MEAM (force field) predicts that MnCoNi6 (No. 25) (+3% axial strain in the [001] direction) has a cell volume per atom of 11.3 A^3/atom. DFT (PBE) predicts that CsTlAs2F12 (P-1) (-1.2% biaxial strain in the (001) plane) has a cell volume per atom of 17.6 A^3/atom. DFT (PBE) predicts that Sr3Mn4Al4 (I-43m) has a cell volume per atom of 22.5 A^3/atom. PBE+D3(BJ) gives 1T-SnSe2 a cell volume per atom of 25.6 A^3/atom. Measurements on it find a volume of 25.74 Å³/atom (diffraction).